monoclinic Sb2AsPO10 (C2) by SevenNet-l3i5 (machine-learned potential) => volume 13.5 Å³ per atom
monoclinic Sn4S6TeSe (Pm) by PBE+D3(BJ) => volume 24.3 Å³ per atom
monoclinic SeS5 (C2) by PET-OMat-S+D3(BJ) (machine-learned potential) => volume 23.5 Å³ per atom
orthorhombic ordered Si1.5Ge0.5C (Imm2) by MACE-MPA-0 (machine-learned potential) => volume 13.3 Å³ per atom
orthorhombic scandium aluminum indium nitride Sc6AlIn3N10 (Amm2) by r2SCAN => volume 11.6 Å³ per atom
rhombohedral yttrium lutetium oxide YLuO3 (R3c) by MACE-MPA-0 (machine-learned potential) => volume 14.2 Å³ per atom
tetragonal europium lutetium vanadium selenide EuLuV2Se8 (I-4m2) by SevenNet-0 (machine-learned potential) => volume 29.2 Å³ per atom
BaTa2O6 (Pbam) by PBEsol => volume 13.8 Å³ per atom
trigonal chromium molybdenum tungsten nitride Cr4Mo3WN8 (P-3m1) by r2SCAN (remark: doubtful) => volume 9.0 Å³ per atom
orthorhombic titania (TiO2) (Pnma) by Buckingham (force field) => volume 17.1 Å³ per atom [lab value: TiO2 (P42/mnm): volume 10.41 Å³/atom (diffraction)]
half-Heusler ScPtBi by r2SCAN => volume 22.8 Å³ per atom
zinc-blende ZnO by PBE => volume 12.3 Å³ per atom [lab value: ZnO (P63mc): volume 11.90 Å³/atom (298 K, diffraction)]
orthorhombic Cd2Hg2S3Se (Pmm2) by PBE => volume 27.4 Å³ per atom
tetragonal cadmium scandium selenide CdSc2Se4 (P-42m) by PBE => volume 30.5 Å³ per atom
LaSc (Pmma) by PET-OMat-S (machine-learned potential) => volume 30.8 Å³ per atom
ZrSnS4 (P2/m) by r²SCAN+D3(BJ) => volume 23.1 Å³ per atom
HfSnS2Se2 (P2/m) by PBE+D3(BJ) => volume 23.6 Å³ per atom
Ti4Ta2NbMoC8 (Pm) by r2SCAN => volume 10.6 Å³ per atom
monoclinic SiGe2N4 (P2_1/m) by MACE-MPA-0 (machine-learned potential) => volume 11.9 Å³ per atom
monoclinic BaSrSbVO6 (Pm) by PBE => volume 17.5 Å³ per atom
orthorhombic chromium molybdenum oxide CrMoO6 (Pmc2_1) by PET-OMat-S (machine-learned potential) (remark: doubtful: it relaxed to a cell whose proportions differ from the given one's by over 8%) => volume 17.5 Å³ per atom
orthorhombic hafnium zirconium nitride HfZrN (Pmn2_1) by PBE => volume 15.9 Å³ per atom
tetragonal Al4AsPSb2 (P-42m) by PBE => volume 26.1 Å³ per atom
CuAu-I Ga0.5Al0.5As by LDA => volume 22.6 Å³ per atom